Simulation summary

KHgS (space group C2/m) was studied in PBE0@PBE, where its calculated minimum direct band gap equals 2.509 eV. The (100) surface of Ba2HfS2Se2 (space group I4/mmm) (12.3 Å film) was studied in HSE06, where its calculated minimum direct band gap equals 1.756 eV. The (010) surface of BaLaAgS3 (space group P21/m) (6.4 Å film) was studied in HISS+SOC, where its calculated minimum direct band gap equals 2.598 eV. The (001) face of rock-salt silver chloride (space group Fm-3m, no. 225) (8.2 Å thick film) was studied in TPSS, where its calculated minimum direct band gap equals 2.666 eV. In the lab, bulk AgCl (Fm-3m) shows a smallest direct gap of 5.15 eV. Within r²SCAN, bismuth indate (space group Pnma, no. 62) is found to have a calculated minimum direct band gap of 3.116 eV. Within HSE06, the (001) face of Cu1 Ga1 O1 S1 (space group P2<sub>1</sub>/c, no. 14) (14.7 Å thick film) is found to have a calculated minimum direct band gap of 1.850 eV. The (010) surface of Cs2AgNbS4 (space group Fddd) (10.6 Å film) was studied in HSE06, where its calculated minimum direct band gap equals 2.517 eV. The (100) face of Ag1 Cu1 In2 Se4 (space group I-42m, no. 121) (5.9 Å thick film) was studied in HSEsol, where its calculated minimum direct band gap equals 1.270 eV. Experiment gives Ag1 Cu1 In2 Se4 (alloy, I-42d) a band gap of 1.09 eV (film, 300 K, optical transmission). The (100) face of Sr1 Te3 (space group P-42<sub>1</sub>m, no. 113) (11.6 Å thick film) was studied in HISS, where its calculated minimum direct band gap equals 1.608 eV. Within HISS, Ba1 Bi1 Li1 (space group P4/nmm, no. 129) is found to have a calculated minimum direct band gap of 0.805 eV. Within HSE06+D3, InSb3STe5 (space group Cm) is found to have a calculated minimum direct band gap of 0.779 eV. Within HISS, the (110) surface of chalcopyrite CuBSe2 (space group I-42d) (7.4 Å film) is found to have a calculated minimum direct band gap of 2.722 eV.